Compound, Symmetry, Method, Remark, Result, measured
monoclinic Hf2Al3Ge2, C2/m, r²SCAN, -, mean interband ε2 from 800 to 2500 nm 35, -
tetragonal Na3Tl5, I4/mmm, r²SCAN, -, nearest neighbours (Na–Na) 3.38 Å; nearest neighbours (Na–Tl) 3.38 Å; nearest neighbours (Tl–Tl) 3.38 Å, -
trigonal LiAg4Cl5, P3m1, r2SCAN+rVV10 shifted to the HSE06 gap, -, refractive index at long wavelengths 1.84; electronic permittivity 3.38; refractive index at 589 nm 1.89; birefringence at long wavelengths 0.088; birefringence at 589 nm 0.109; onset of direct absorption at 1 per μm 2.75 eV, -
hexagonal NiCN2, P6_3/mmc, r2SCAN shifted to the HSE06 gap, -, refractive index at long wavelengths 2.44; electronic permittivity 5.96; refractive index at 589 nm 2.60; birefringence at long wavelengths 1.191; birefringence at 589 nm 1.425; onset of direct absorption at 1 per μm 3.67 eV, -
tetragonal ScMnGa5, P4/mmm, r²SCAN, -, mean Bader basin volume (Sc) 11.3 Å³; mean Bader basin volume (Mn) 12.8 Å³; mean Bader basin volume (Ga) 18.7 Å³, -
trigonal SrCu2AgSb2, P-3m1, r²SCAN, -, mean Bader charge (Sr) 1.39 e; mean Bader charge (Cu) 0.03 e; mean Bader charge (Ag) 0.01 e; mean Bader charge (Sb) -0.72 e, -
orthorhombic GdPtGe, Pnma, r²SCAN, -, log moment slope with log volume 0.00; hydrostatic bulk modulus 124 GPa, -
monoclinic LaMg9Ni3, C2/m, r²SCAN, -, width of hyperbolic range 0.00 eV; mean interband ε2 from 800 to 2500 nm 46, -
triclinic SrMgV(PO4)2, P-1, r2SCAN+U, -, elastic constant (C44) 57.0 GPa; elastic constant (C55) 45.3 GPa; elastic constant (C66) 49.0 GPa; elastic constant (C14) 15.4 GPa; elastic constant (C15) 13.1 GPa; elastic constant (C16) 4.3 GPa, -
tetragonal Ca2Ir4GeSi3, P-4m2, r²SCAN, -, energy of formation -0.90 eV/atom, -
Sr8P2N3, C2/m, r2SCAN+rVV10, -, net moment 0.07 μB/atom, -
monoclinic Mg3InSn2, C2/c, r²SCAN, -, nearest neighbours (Mg–In) 2.95 Å; nearest neighbours (Mg–Sn) 3.01 Å, -
Hf3ZrAs4, P3m1, r²SCAN, -, resistivity times mean free path along worst axis 42.1 ×10⁻¹⁶ Ω m², -
monoclinic Cs2MnP4O12, P2_1/c, r2SCAN+U, -, volume 15.8 Å³/atom, volume 15.71 Å³/atom (diffraction)
K2Os(NO)(NO2)2Cl3, P21/m, r²SCAN, -, nearest neighbours (N–O) 1.15 Å; nearest neighbours (Os–N) 1.74 Å; nearest neighbours (Os–Cl) 2.34 Å; nearest neighbours (K–O) 2.77 Å, -
tetragonal SrLa4Se5, I4/mmm, r2SCAN+rVV10, "metallic, and in good metals electrons carry most of the heat", bulk over shear modulus 1.99; longitudinal sound speed 4.36 km/s; transverse sound speed 2.39 km/s; mean sound speed 2.67 km/s; Debye temperature 260 K; minimum lattice thermal conductivity 0.55 W/(m K), -
monoclinic BaCaLa2Se4, P2/m, r2SCAN+rVV10, -, mean interband ε2 from 800 to 2500 nm 3.2, -
monoclinic NiRuS4, P2_1/c, r²SCAN, -, nearest neighbours (S–S) 2.09 Å; nearest neighbours (Ru–S) 2.36 Å; nearest neighbours (Ni–S) 2.39 Å, -
trigonal NaGaUCl6, P-31c, r2SCAN+U, -, "electrons per atom (filled shells, Ga 4s) 2.0; band centre from the valence band top (filled shells, Ga 4s) -2.81 eV; electrons per atom (filled shells, Ga 4p) 0.7; electrons per atom (filled shells, U 6d) 2.1; electrons per atom (filled shells, U 5f) 2.7; band centre from the valence band top (filled shells, U 5f) -0.98 eV", -
orthorhombic HfIr2Al3, Pmc2_1, r²SCAN, -, interband ε2 (3 eV) 16; interband ε2 (5 eV) 12, -
orthorhombic Sc3CoZn, Fmmm, r²SCAN, -, states at the Fermi level per eV per atom of its element (Sc 3d) 0.66; states at the Fermi level per eV per atom of its element (Co 3d) 0.24; states at the Fermi level per eV per atom of its element (Zn 3d) 0.011, -
monoclinic LiSrGdS3, C2/m, r²SCAN, -, volume 23.0 Å³/atom, -
orthorhombic Ni14RhZn, Amm2, r²SCAN, -, mean Bader basin volume (Ni) 10.7 Å³; mean Bader basin volume (Rh) 14.3 Å³; mean Bader basin volume (Zn) 10.1 Å³, -
monoclinic C2H8CoMoN2O4, P2_1/c, HSE06, -, computed band gap 3.83 eV, -